Computed values

formula	symmetry	system	observed	method	mean atomic volume [Å3/atom]
ZrSiC2	P3m1	-1.5% biaxial strain in the (0001) plane	-	PBEsol	13.0
CuAu-ordered GaP<sub>0.5</sub>As<sub>0.5</sub>	P-4m2	-	-	PBEsol	21.3
trigonal Nb<sub>2</sub>C	P-3m1	under an applied pressure of 6 GPa	-	PBE+rVV10L	13.7
rock-salt SrTe	-	under an applied pressure of 1 GPa	-	PET-OMAD-S (machine-learned potential)	35.0
NiAs-type IrSn	P63/mmc	+0.8% biaxial strain in the (0001) plane	unstrained IrSn (P63/mmc): volume 19.05 Å³/atom (diffraction)	optB88-vdW	20.7
ZrIr3	P63/mmc	-	ZrIr3 (Pm-3m): volume 15.29 Å³/atom (diffraction)	PW91	16.0
cubic ordered CuBr<sub>0.25</sub>Cl<sub>0.75</sub>	P-43m	-	-	PBE	20.8
Cu3Au-type PtCu<sub>3</sub>	-	-	-	PBEsol	12.3
rhombohedral TeS<sub>3</sub>	R-3c	-	-	r2SCAN	21.6
nitratine (NaNO<sub>3</sub>)	R-3c	-	volume 12.50 Å³/atom (diffraction)	r2SCAN	12.0
BaAu2	P6/mmm	-	volume 27.44 Å³/atom (diffraction)	PW91	28.5
rock-salt ScN	Fm-3m	-	volume 11.46 Å³/atom (diffraction)	r2SCAN	11.4
Ag3Sb	P-3m1	-	Ag3Sb (Pmm2): volume 18.69 Å³/atom (diffraction)	r2SCAN	19.9
RuCu	P-6m2	-	-	PBEsol	12.6
pyrite FeSe<sub>2</sub>	-	-	FeSe2 (Pnnm): volume 16.58 Å³/atom (diffraction)	PET-OMAD-S (machine-learned potential)	15.3
WMoCV	P3m1	-	-	PBEsol	12.8
fluorite CaF<sub>2</sub>	-	under an applied pressure of 5 GPa	CaF2 (Fm-3m) at ambient pressure: volume 13.58 Å³/atom (diffraction)	PBEsol	12.7
WMoIrCu	Pmm2	-	-	PET-OMat-S (machine-learned potential)	14.6
ZB InP	-	(110) biaxial strain, ε = +2%	unstrained InP (F-43m): volume 25.27 Å³/atom (diffraction)	PBEsol	26.1
cubic TiH<sub>2</sub>	-	under an applied pressure of 3 GPa	TiH2 (Fm-3m) at ambient pressure: volume 7.25 Å³/atom (diffraction)	PBE	7.1
antiperovskite La3InN	Pm-3m	-	volume 26.96 Å³/atom (diffraction)	PET-MAD-S 1.6 (machine-learned potential)	26.6
A15 V<sub>3</sub>Pt	-	-	volume 13.89 Å³/atom (diffraction)	LDA	13.1
hexagonal close-packed Zn	-	-	volume 15.21 Å³/atom (diffraction)	PBE	14.4
Pb2MgSe2Te	I4/mmm	-	-	PBEsol	27.5